Simulation summary

Task: estimate the evGW0@r²SCAN result for orthorhombic LaScO3 (Pnma) (-1.2% uniaxial strain along [010]).
Answer: calculated band gap 7.06 eV
Experiment gives unstrained LaScO3 (Pnma) a band gap of 6.0 eV (onset of optical conductivity).

Q: What does HSE06 give for PbO (P6_3mc)?
A: The calculated band gap is 2.38 eV.
Experiment gives PbO (tetragonal, P4/nmm) a band gap of 1.9 eV (indirect).

Task: estimate the HSE06 result for K2HgSe2 (I4/mmm).
Answer: calculated band gap 2.50 eV

Task: estimate the HSE06 result for Ba4Cu3Au (P-6m2).
Answer: calculated band gap 0.00 eV

Task: estimate the r²SCAN result for CsCaAs (P4/nmm).
Answer: calculated band gap 1.99 eV

Task: estimate the PBEsol result for IrN2 (P2_1/c) (+1.2% axial strain in the [010] direction).
Answer: calculated band gap 0.46 eV

Q: What does TM give for D022 TaPd3 (I4/mmm) (+3% biaxial strain in the (001) plane, other dimensions held)?
A: The calculated band gap is 0.00 eV.

Task: estimate the r²SCAN result for B3N2P (Imm2) (-1.5% equibiaxial strain in (100)).
Answer: calculated band gap 1.11 eV